Computed values

| compound | space group | system | theory | remark | result | experiment |
|---|---|---|---|---|---|---|
| LiInSb | P$\bar{3}$m1 | - | r²SCAN | - | E$_{form}$ -0.4 eV atom⁻¹ | - |
| LuGa$_{4}$N$_{5}$ | I4/m | - | r²SCAN | - | density 8.422 g/cm^3; mean NN distance 2.037 Å; unit-cell edge length a 6.764 Å; lattice parameter c 4.515 Å; average of the 6 shortest interatomic distances from the Lu site 2.265 Å | - |
| SrNiGaGe$_{2}$ | I4mm | - | HSE06 | - | cell volume per atom 19 Å³ per atom | - |
| Sr$_{6}$Bi$_{3}$IBr$_{2}$ | C2/m | - | GGA-PBEsol | - | lowest zone-center optical phonon frequency (negative if imaginary) 31.33 cm⁻¹ | - |
| alpha-silver gallium oxide | R$\bar{3}$m | (0001)-plane biaxial strain: -1% | r²SCAN | - | cell volume per atom 12 Å³ per atom | unstrained AgGaO2 (Pna21): volume 13.59 Å³/atom (293 K, diffraction) |
| RbHS | Cmcm | -2% biaxial strain in the (001) plane | SevenNet-l3i5 (machine-learned potential) | - | total energy per atom referenced to zero strain 1.576 meV per atom; mean in-plane normal stress in the tension-positive convention -0.460 GPa | - |
| Zr$_{2}$TiGa | P4/mmm | lattice fixed to that of Zr$_{2}$TiSn | HSE12s | - | theoretical band gap 0.0 eV | - |
| SrHgSi | P6$_{3}$/mmc | +0.8% [0001] uniaxial strain | SOGGA | without LO-TO splitting | top zone-centre optical mode 274 cm⁻¹ | - |
| Na5H4Cl | Immm | - | GGA-PBEsol | - | G$_{H}$ 17.18 GPa; VRH-averaged elastic modulus E 41.50 GPa; Poisson's ratio (Hill) 0.208; polycrystalline longitudinal sound velocity 5.388 km/s; polycrystalline transverse sound velocity 3.272 km/s | - |
| vanadium diarsenide | P6$_{4}$22 | - | r²SCAN | - | density of electronic states g(E) within roughly 0.2 eV on either side of the Fermi level 0.684 states/eV per atom | - |
| VSi | P2$_{1}$3 | - | LAK | doubtful: it includes the strain energy of another functional's geometry | E$_{form}$ -0.4 eV atom⁻¹ | - |
| GaAl$_{2}$N$_{3}$ | I4/mmm | (001)-plane biaxial strain: -1.6% | r²SCAN | - | theoretical lowest direct bandgap 4.307 eV | GaAl2N3 (alloy, P63mc): band gap 4.87 eV (film, optical transmittance and reflectance) |